Computed values

* CdSiO3 (P-1): HSE06 calculated band gap E_g 4.43 eV [measured: CdSiO3 (P21/c): band gap = 5.1 eV (powder, 10 K, synchrotron UV-VUV luminescence excitation edge)]
* calcium cobalt silicide CaCo2Si2 (I4/mmm, No. 139), face: (0 0 1): r²SCAN, with faces that a learned potential relaxed and DFT didn't energy of formation of a 5 nm nanocrystal based on surface slabs optimised with an ML potential instead of DFT -0.333 eV atom⁻¹
* BaSc2OTe2 (P4/mmm, No. 123): r²SCAN bulk elastic modulus 59 GPa
* La2Ta2O7I2 (P4_2/m, No. 84): HSE06 calculated band gap E_g 2.24 eV
* Ag22Cu8TiTa8MoTe40 (P-4), neutral Cu vacancy: r²SCAN vacancy-induced change in total magnetic moment 0.00 μ_B
* rhodium zinc germanide Rh2ZnGe (Fm-3m, No. 225): r²SCAN V/N 13.5 A^3/atom
* GaGeH3CO3 (P-1, No. 2): r²SCAN+D4 calculated density 3.07 g/cm^3, decomposition energy ΔE_d (compound minus competing phases) 90 meV atom⁻¹
* Na3TeF (Pm-3m, No. 221): r²SCAN bulk elastic modulus 33 GPa
* palladium telluride Pd5Te8 (P-3m1, No. 164): r²SCAN+rVV10 magnetic moment per atom 0.00 Bohr magnetons per atom
* In17PaMo2TcO36 (P1, No. 1): r²SCAN bulk elastic modulus 171 GPa
* gadolinium titanium oxide Gd15TiO24 (R-3, No. 148): r²SCAN V/N 15.4 A^3/atom
* yttrium gallium iodide YGaI (P-3m1, No. 164): r²SCAN+D4 magnetic moment per atom 0.00 Bohr magnetons per atom
* PdH2S4 (C2/m, No. 12): r²SCAN+rVV10 magnetic moment per atom 0.00 Bohr magnetons per atom
* gallium bismuth arsenide Ga16BiAs15 (I-43m, No. 217): r²SCAN calculated density 5.47 g/cm^3, decomposition energy ΔE_d (compound minus competing phases) 13 meV atom⁻¹, E_coh per atom 3.25 eV atom⁻¹
* ordered Na0.5Li0.5BiSe2 (P2/m, No. 10): r²SCAN+rVV10 E_form -0.83 eV atom⁻¹
* TaW3 intermetallic (Fm-3m, No. 225): r²SCAN V/N 16.3 A^3/atom
* ordered Ga0.25Al0.75Sb (Pmn2_1, No. 31): r²SCAN+rVV10 magnetic moment per atom 0.00 Bohr magnetons per atom
* Y2Pt4GaPb intermetallic (P-3m1, No. 164), (0001) face: PBEsol surface energy γ 1.22 J/m2
* MgW2N4 (Pnnm): r²SCAN V/N 11.2 A^3/atom
* h-ZrRuP (P-62m), interstitial H: r²SCAN E_b of one added H atom -0.46 eV, ΔV on adding one H atom 3.8 Å³, net cell magnetic moment change ΔM for one added H atom 0.00 μ_B
* NaSr2Ru2Si2 (I4/mmm): r²SCAN elastic shear modulus 26 GPa, Young's modulus 62 GPa
* Ba5Ge3O (P4/ncc, No. 130): r²SCAN+rVV10 bulk elastic modulus 26 GPa
* double perovskite Sr2AlSbO6: r²SCAN self-trapping energy of the hole polaron 0.25 eV, hole polaron level above the VBM 1.16 eV
* tantalum vanadium rhenium oxide Ta4V2Re4O29 (C2, No. 5): r²SCAN+rVV10 calculated density 6.50 g/cm^3, decomposition energy ΔE_d (compound minus competing phases) 40 meV atom⁻¹, E_coh per atom 6.35 eV atom⁻¹
* Pd2HfGa intermetallic (P6_3/mmc, No. 194), (10-13) face: PBEsol surface energy γ 1.81 J/m2
* BaMn4FeGeAs2 (P4/mmm, No. 123): r²SCAN E_form -0.53 eV atom⁻¹
* scandium zirconium silicide Sc2Zr3Si3 (P6_3/mcm, No. 193), (10-11) face: r²SCAN vacuum work function 3.26 eV
* Ti2Nb5Ga3Al20 intermetallic (Cmmm, No. 65), (010) face, slab: large: RPBE RPBE ΔE_ads(*H) -0.02 eV, RPBE ΔE_ads(*N) -1.05 eV, difference in energy of adsorption (H minus N) at the GGA-RPBE level 1.03 eV
* lanthanum ytterbium nickel nitride LaYbNiN (Cmcm, No. 63): r²SCAN (remark: the magnetic order is undecided) largest local moment 0.32 μ_B, net magnetization 0.00 T, magnitude of the spin polarization at the Fermi level 0.00 %, energy advantage of parallel spin alignment over the best alternative arrangement -2 meV per magnetic atom
* Cd2NbSbO7 (Ima2, No. 46): r²SCAN (remark: no self-trapped carrier was found) energy gain on self-trapping of an excess electron 0.00 eV
* Zr6CO2 (P-31m, No. 162), (0001) face: r²SCAN energy of hydrogen adsorption with the regularized-restored SCAN (r²SCAN) functional -1.01 eV
* BiReO5 (P-1): HSE06 calculated band gap E_g 3.28 eV